First-principles data

optB88-vdW gives BaSr2CaSe3S (No. 6) an atomic volume of 30.5 Å³/atom.
SevenNet-l3i5+D3(BJ) (machine-learned potential) gives LuSc3C2Cl4 (No. 6) an atomic volume of 18.6 Å³/atom.
MACE-MPA-0 (machine-learned potential) gives LiAgPb2Br6 (No. 146) an atomic volume of 31.9 Å³/atom.
HISS predicts that ε-tantalum nitride (No. 189) (at 8 GPa) has an atomic volume of 10.9 Å³/atom. In experiments on TaN (P-62m) at ambient pressure, the volume is 11.34 Å³/atom (diffraction).